Simulation summary

With r2SCAN+rVV10, we obtain for BaGeC (Immm) a bulk modulus of 56 GPa. Calculations on Li3Au (Fm-3m) with r²SCAN yield a bulk modulus of 36 GPa. Calculations on Au8Cu2Pd5Zr5 (P2/c) with r²SCAN yield a bulk modulus of 162 GPa. Calculations on Ca2CuGa2As3 (P-6m2) with r2SCAN+rVV10 yield a bulk modulus of 67 GPa. With r²SCAN, we obtain for TiCs2O3 (Cmcm) a bulk modulus of 50 GPa. With r2SCAN+rVV10, we obtain for Rb2CuTaTe2Se2 (Fdd2) a bulk modulus of 18 GPa. With r2SCAN+U, we obtain for ZnMo2O4 (P2) a bulk modulus of 124 GPa. Measurements on BiBaO3 (C2/m) find a bulk modulus of 157 GPa (high-pressure X-ray diffraction). Calculations on BiBaO3 (P-1) with PBEsol yield a bulk modulus of 65 GPa. Calculations on CdPmF5 (P-1) with r2SCAN+rVV10 yield a bulk modulus of 120 GPa. With r2SCAN+rVV10, we obtain for ReErHoB6 (Pbam) a bulk modulus of 224 GPa. With r²SCAN, we obtain for Pt7Mn8Si (I4/mmm) a bulk modulus of 166 GPa. With r²SCAN, we obtain for BTe (C2/m) a bulk modulus of 28 GPa. Calculations on WFeN2 (P63mc) with r²SCAN yield a bulk modulus of 282 GPa. With r2SCAN+rVV10, we obtain for Mo17MnS36 (Amm2) a bulk modulus of 56 GPa. With r2SCAN+rVV10, we obtain for Sr2MgO2Cl2 (I4/mmm) a bulk modulus of 67 GPa. Calculations on WTc2Ge (Fm-3m) with r²SCAN yield a bulk modulus of 287 GPa. With r²SCAN, we obtain for Au3Ta16C8Sb3 (Imm2) a bulk modulus of 206 GPa. In experiments on MnAs (P63/mmc), the bulk modulus is 28.8 GPa (single crystal, Reuss value from compliances measured by Dörfler and Bärner). With r²SCAN, we obtain for α-MnAs a bulk modulus of 70 GPa. Experiment gives GaCuS2 (chalcopyrite, I-42d) a bulk modulus of 96 GPa. Calculations on CuAu-type GaCuS2 with r2SCAN+rVV10 yield a bulk modulus of 90 GPa. With r²SCAN, we obtain for BiSb2AsO6 (P-1) a bulk modulus of 19 GPa. Calculations on V2SnBr6 (P-31c) with r2SCAN+rVV10 yield a bulk modulus of 20 GPa. Calculations on NbHf5Sc2N8 (P4/mmm) with r²SCAN yield a bulk modulus of 269 GPa. With r²SCAN, we obtain for Na2Hf9N12 (C2/m) a bulk modulus of 133 GPa. Calculations on CsHf8Zr4N16 (R-3m) with PBEsol yield a bulk modulus of 72 GPa. Calculations on Al6PtPd2 (P1) with r²SCAN yield a bulk modulus of 121 GPa. Calculations on K14Zn3As6O (R-3) with r2SCAN+rVV10 yield a bulk modulus of 17 GPa. With r²SCAN, we obtain for Zn3BeAl8O16 (P-4m2) a bulk modulus of 216 GPa. Calculations on In4S3Cl3 (P-31m) with r2SCAN+rVV10 yield a bulk modulus of 22 GPa. With r²SCAN, we obtain for Al5W11Ti2 (P2/m) a bulk modulus of 203 GPa. Calculations on In6Ir3Te (Fmm2) with r²SCAN yield a bulk modulus of 116 GPa. With r²SCAN, we obtain for NbSbO5 (Cc) a bulk modulus of 136 GPa. With r2SCAN+rVV10, we obtain for Sn2Se3 (R-3m) a bulk modulus of 31 GPa.